Computed values

Ti4ZnInC2 (space group P-6m2) / DFT-r2SCAN / indium 5p occupation number per atom 2.4 / In 5p-band center vs. E_F (occupied states) -2.89 eV / carbon 2p occupation number per atom 3.4 / C 2p-band center vs. E_F (occupied states) -3.41 eV
SrRhTeO6 (space group P-31c) / DFT-r2SCAN / Te-site V_zz 9.25 ×10²¹ V/m² / electric field gradient asymmetry η at the tellurium nucleus 0.17 / O-site V_zz -11.5 ×10²¹ V/m² / electric field gradient asymmetry η at the oxygen nucleus 0.74 / unsigned quadrupole coupling constant (QCC) of O 7.14 MHz / frequency of the uppermost O NQR line 1.97 MHz
Y₆NiPd (space group #26) / DFT-r2SCAN / Drude plasma energy ħΩ_p 1.29 eV / Fermi velocity v_F (rms) 1.48 ×10⁵ m/s / product of resistivity and mean free path 47.9 ×10⁻¹⁶ Ω m² / smallest principal plasma frequency 1.21 eV / max. plasma freq. 1.41 eV / figure of merit ρλ along the optimal transport axis 40.5 ×10⁻¹⁶ Ω m²
AlNb3(AsO4)6 (space group R3) / DFT-r2SCAN / elastic tensor component C15 1.6 GPa
Sr₃LaTi₂O₈ (space group #1) / r2SCAN+U / calculated E_g 0.67 eV
BaCrIO₆ (space group #149) / DFT-r2SCAN / distance to the convex hull 85 meV atom⁻¹ / cohesive energy (E_coh) 4.36 eV atom⁻¹ / volumetric mass density 5.10 g/cm³ / spin-orbit-corrected formation energy per atom -1.705 eV atom⁻¹
C₁₅H₁₁NO₂ (space group #4) / r2SCAN+rVV10 / E_f -0.11 eV atom⁻¹
Ta₂VC₂ (space group #12) / DFT-r2SCAN / real relative permittivity (n² − k²) at 633 nm 3.2 / imaginary permittivity ε″ at 633 nm 18
MnSbSe2Cl (space group C2/m) / r2SCAN+rVV10 / splitting between the top valence band and the next same-spin band 0.03 eV
Sr₂Ni₂Si (space group #166) / r2SCAN+rVV10 / unscreened plasma energy of the conduction electrons 4.67 eV / lowest bare plasma energy over all polarisations 2.18 eV / energy of the lowest plasmon mode 11.26 eV / localised surface plasmon Q factor (−ε_1/ε_2) for 633 nm light 0.37 / solar absorptance of an opaque sample 42 % / visible light transmittance of a 10 nm film 50 %
La₂Ga₆Sn (space group #164) / DFT-r2SCAN / interband ε_2 at 0.5 eV 105 / interband ε_2 at 0.75 eV 66 / interband ε_2 at 1 eV 56 / interband ε_2 at 1.25 eV 41 / interband ε_2 at 1.5 eV 39 / interband ε_2 at 2 eV 28
Y2MnIr4Si3 (space group P-4m2) / DFT-r2SCAN / yttrium 4d occupation number per atom 2.0 / Y 4d-band center vs. E_F (occupied states) -2.99 eV / manganese 3d occupation number per atom 5.6 / Mn 3d-band center vs. E_F (occupied states) -2.84 eV / iridium 5d occupation number per atom 8.1 / Ir 5d-band center vs. E_F (occupied states) -3.41 eV
BaAg₂In₁₀ (space group #69) / DFT-r2SCAN / worst-axis ρ_0λ 20.4 ×10⁻¹⁶ Ω m²
BaCu₃V₂O₈(OH)₂ (space group #12) / r2SCAN shifted to the HSE06 gap / refractive index in the long-wavelength limit 1.99 / ε_∞ 3.96 / n(589 nm) 2.04 / birefringence in the long-wavelength limit 0.068 / optical anisotropy Δn (589 nm) 0.072 / Abbe number (ν_d) 26 [experimental value: BaCu3V2O8(OH)2 (vésigniéite): refractive index 2.04 (at 589 nm, middle principal value)]
CaPt₂Ge₂ (space group #12) / DFT-r2SCAN / platinum 5d occupation number per atom 9.1 / Pt 5d-band center vs. E_F (occupied states) -3.84 eV / germanium 4s occupation number per atom 1.5 / Ge 4s-band center vs. E_F (occupied states) -9.01 eV / germanium 4p occupation number per atom 3.0 / Ge 4p-band center vs. E_F (occupied states) -3.82 eV
BiCuTe2 (space group Pnma) / r2SCAN+rVV10 / Bader partial charge averaged over Bi sites 0.67 e / Bader partial charge averaged over Cu sites 0.21 e / Bader partial charge averaged over Te sites -0.44 e
ordered SrPdGa₀.₅Al₀.₅ (space group #72) / DFT-r2SCAN / interband ε_2 at 3 eV 5.8 / interband ε_2 at 5 eV 2.9
Cu₆Zn₈Ga (space group #148) / DFT-r2SCAN / Bader partial charge averaged over Cu sites -0.30 e / Bader partial charge averaged over Zn sites 0.20 e / Bader partial charge averaged over Ga sites 0.22 e
Cs₂CuMoS₄ (space group #70) / r2SCAN+rVV10 / splitting between the top valence band and the next same-spin band 0.02 eV
Sc₁₁Pd₄Zn₉ (space group #65) / DFT-r2SCAN / atomic volume 18.2 Å³/atom
LaNi₂Si (space group #166) / DFT-r2SCAN / interband ε_2 at 0.5 eV 40 / interband ε_2 at 0.75 eV 29 / interband ε_2 at 1 eV 21 / interband ε_2 at 1.25 eV 21 / interband ε_2 at 1.5 eV 26 / interband ε_2 at 2 eV 15
YCo₃B₂ (space group #191) / DFT-r2SCAN / atomic volume 10.8 Å³/atom [experimental value: volume 11.01 Å³/atom (diffraction)]
Na2InPuBr8 (space group P2/m) / DFT-HSE06 / calculated smallest direct gap 2.91 eV
Y₅Ni₂Te (space group #140) / DFT-r2SCAN / yttrium 4d density of states at the Fermi energy per eV per yttrium atom 0.83 / nickel 3d density of states at the Fermi energy per eV per nickel atom 0.33 / tellurium 5s density of states at the Fermi energy per eV per tellurium atom 0.030 / tellurium 5p density of states at the Fermi energy per eV per tellurium atom 0.11